DFT results

GGA-PBE run on TaBiN2Cl2 (space group Cmmm, #65) finished: lattice parameter a = 7.176 Å, unit-cell parameter b = 10.03 Å, c-axis length = 3.205 Å, mass per unit volume = 7.038 g cm⁻³, mean distance to the closest neighbouring atom = 2.248 Å
GGA-PBE run on CoNi3Ag2Sn2 (space group Pm) finished: computed bandgap energy = 0.00 eV
GGA-PBE run on Ir3RuO8 (space group R-3, #148), -0.8% isotropic strain within the (0001) plane finished: out-of-plane strain ε⊥ for the (0001) orientation = 0.576 %
DFT-LDA run on ZrTe2 (space group P-3m1, #164) finished: single-crystal elastic constant C13 = 19.32 GPa, single-crystal elastic constant C33 = 64.23 GPa, single-crystal elastic constant C44 = 24.46 GPa, νH = 0.217
GGA-PBE run on Al2Ga3Y2N7 (space group R3m, #160) finished: harmonic average of the effective mass of holes over crystal directions = 0.710 m₀
r²SCAN run on AlLaSc2O6 (space group R3, #146) finished: GH = 72.06 GPa, VRH Young's modulus = 189.4 GPa, single-crystal elastic constant C11 = 299.3 GPa, single-crystal elastic constant C12 = 134.4 GPa, single-crystal elastic constant C13 = 103.7 GPa
GGA-PBEsol run on InGa3As3Bi (space group Amm2, #38) finished: formation enthalpy = -0.16 eV per atom
GGA-PBE run on ordered InP0.5As0.5 (space group R3m, #160), +1.2% isotropic strain within the (0001) plane finished: volume = 28.5 Å3/atom
MACE-MPA-0 (machine-learned potential) run on In3GaAs4 (space group P-43m), +0.8% uniaxial strain along [111] finished: strain energy = 0.465 meV atom⁻¹, uniaxial tensile stress (negative in compression) = 0.660 GPa
r²SCAN run on Co2WSi (space group Fm-3m, #225) finished: magnetic moment = 0.98 μB per atom
RPBE run on rocksalt CdSe finished: volume = 24.4 Å3/atom; vs experiment: CdSe (P63mc): volume = 28.05 Å³/atom (diffraction)
GGA-PBEsol run on ordered InGa0.5Al0.5S3 (space group P-6m2, #187) finished: incompressibility = 83 GPa
DFT-LDA run on Al2NP (space group P-3m1, #164) finished: density of states N(E) averaged over approximately EF ± 0.2 eV = 0.205 states/eV per atom
rev-vdW-DF2 run on WSe2, 2D form, same cell size and shape as WS2 finished: ionization energy = 5.06 eV
GW (G0W0@PBE) run on zinc-blende SiGe (space group F-43m), +0.8% biaxial strain in the (110) plane finished: computed bandgap energy = 0.95 eV; vs experiment: Si0.5Ge0.5 (alloy, amorphous): optical gap = 1.43 eV (film, hydrogenated a-Si,Ge:H, about 50 at.% Ge, magnetron sputtered, Tauc plot)
DFT-LDA run on ordered In0.5Ga0.5P0.5As0.5 (space group Pmm2, #25) finished: Debye temperature from elastic wave velocities = 317.4 K
GGA-PBEsol run on ordered In0.8Al0.2P0.4Sb0.6 (space group Imm2, #44), -0.5% isotropic strain within the (001) plane finished: strain energy = 0.341 meV atom⁻¹, average of the two in-plane principal stresses (tension taken as positive) = -0.365 GPa
MACE-MPA-0 (machine-learned potential) run on InTaPCl, 2D form, in-plane strain: -1.5%, biaxial finished: lowest zone-centre optic mode frequency (negative when imaginary) = 26.47 1/cm
GGA-PBE run on HgS2 (space group Pa-3, #205) finished: lowest zone-centre optic mode frequency (negative when imaginary) = 11.58 1/cm
HSE06@PBE run on WIn6O12 (space group R-3, #148) finished: computed direct band gap = 3.736 eV
r2SCAN+D3(BJ) run on AsSI (space group Pnma, #62), +2% isotropic strain within the (001) plane finished: strain energy = 3.152 meV atom⁻¹, average of the two in-plane principal stresses (tension taken as positive) = 0.929 GPa
GGA-PBEsol run on Co3Pd (space group Cmmm, #65) finished: formation enthalpy = 0.10 eV per atom
PBE0 run on LaAlO3 (space group P3m1) finished: computed direct band gap = 4.974 eV; vs experiment: LaAlO3 (perovskite, R-3c): band gap = 5.6 eV
PBE+U run on Re2Gd5C7 (space group Cmmm, #65) finished: formation enthalpy = -0.27 eV per atom
HSE06@PBE run on InY3Al2N6 (space group P3m1) finished: computed bandgap energy = 2.40 eV
r²SCAN run on SrSe (space group Fm-3m, #225), +2.4% shear deformation between [001] and [110] finished: harmonic average of the effective mass of holes over crystal directions = 0.471 m₀, strain energy = 1.351 meV atom⁻¹, τ_shear = 0.555 GPa
GGA-PBEsol run on Al2YLuO6 (space group I-42m, #121) finished: volume = 9.9 Å3/atom
PET-OMat-S (machine-learned potential) run on Ge2BiSbTe5 (space group Cm, #8) finished: formation enthalpy = -0.10 eV per atom
GGA-PBEsol run on 2H-CuAlO2 (space group P63/mmc) finished: lowest zone-centre optic mode frequency (negative when imaginary) = 72.55 1/cm, mean electronic dielectric constant ε∞ = 5.652, polarization-averaged long-wavelength refractive index = 2.377, Δn (ne − no) = -0.348; vs experiment: CuAlO2 (R-3m): electronic permittivity = 5.1 (single crystal, in the basal plane, fit to refractive-index dispersion from interference fringes)
GGA-PBE run on bcc Tc finished: volume = 14.6 Å3/atom; vs experiment: Tc (P63/mmc): volume = 14.30 Å³/atom (diffraction)
r²SCAN run on Sn5SiGe6 (space group P31m), -1% biaxial strain in the (0001) plane finished: strain energy = 2.453 meV atom⁻¹, average of the two in-plane principal stresses (tension taken as positive) = -1.481 GPa
GGA-PBEsol run on Mn5Si3-type Zr5Si3 (remark: doubtful: it includes the strain energy of another functional's geometry) finished: formation enthalpy = -0.88 eV per atom; vs experiment: formation enthalpy = -138 kcal/mol (298 K)